DFT results

## TiNb2Al9 (Fmmm), at 2.5 GPa
DFT (r2SCAN) results
volume: 15.4 Å³ per atom

## TaNbTiC3 (Imm2)
SevenNet-l3i5 (machine-learned potential) results
volume: 11.0 Å³ per atom

## PdTiZr (Cmcm)
hybrid DFT (HSE06) results
volume: 18.0 Å³ per atom

## Ag2PdZr (I4/mmm)
DFT (r2SCAN) results
volume: 17.5 Å³ per atom

## RbKLiTiOF5 (Imm2)
DFT (PBEsol) results
volume: 13.4 Å³ per atom

## W2Al2S5O3 (Imm2)
DFT (PBEsol) results
volume: 14.9 Å³ per atom

## ordered Cd0.75Hg0.25S0.5Te0.5 (R3m)
DFT (r2SCAN) results
volume: 30.2 Å³ per atom

## α′-FeCo, (110) in-plane biaxial strain of +2.4%
r2SCAN+rVV10 results
volume: 11.7 Å³ per atom
expt.: unstrained FeCo (Pm-3m): volume = 11.66 Å³/atom (diffraction)

## CrBa2SbO6 (Fm-3m)
PET-OMat-S (machine-learned potential) results
volume: 13.7 Å³ per atom

## ordered Si2.5Ge1.5C (R3m)
r2SCAN+SOC results
volume: 16.6 Å³ per atom

## orthorhombic sodium fluoroborate, pressure: 3 GPa
r2SCAN-L results
volume: 10.6 Å³ per atom
expt.: NaBF4 (Cmcm) at ambient pressure: volume = 12.11 Å³/atom (diffraction)

## CdV2O6 (C2/m)
DFT (PBEsol) results
remark: doubtful
volume: 13.9 Å³ per atom
expt.: volume = 12.01 Å³/atom (diffraction)

## GaKTe2 (I4/mcm)
hybrid DFT (HSE06) results
volume: 32.9 Å³ per atom

## SiSn (P63mc)
PET-OMat-S (machine-learned potential) results
volume: 28.0 Å³ per atom

## ordered Ga0.25Al0.75Sb (P3m1)
DFT (r2SCAN) results
volume: 29.3 Å³ per atom

## SrBa2H3O3Br3 (R3)
DFT (LDA) results
volume: 19.3 Å³ per atom

## Rh2MoMg (P4/mmm)
TM results
volume: 14.6 Å³ per atom

## diamond-cubic Ge (Fd-3m)
DFT (LDA) results
volume: 22.2 Å³ per atom
expt.: volume = 22.63 Å³/atom (298 K, diffraction)

## Ni2TaSi2 (I4/mmm)
DFT (PBEsol) results
volume: 12.6 Å³ per atom

## Al2Ga2BSb5 (R3m)
DFT (r2SCAN) results
volume: 27.0 Å³ per atom

## In2AgLi (Fm-3m)
WC results
volume: 19.3 Å³ per atom

## MgZnCd2S2Se2 (Pm)
SevenNet-0+D3(BJ) (machine-learned potential) results
volume: 24.6 Å³ per atom

## YN (yttrium nitride) (P63/mmc)
hybrid DFT (HSE06) results
volume: 17.0 Å³ per atom
expt.: YN (Fm-3m): volume = 14.65 Å³/atom (diffraction)

## tetragonal SiS2 (I-42d), +1.6% biaxial strain in the (001) plane
MS-PBEl results
volume: 23.9 Å³ per atom
expt.: unstrained SiS2 (I-42d): volume = 21.34 Å³/atom (diffraction)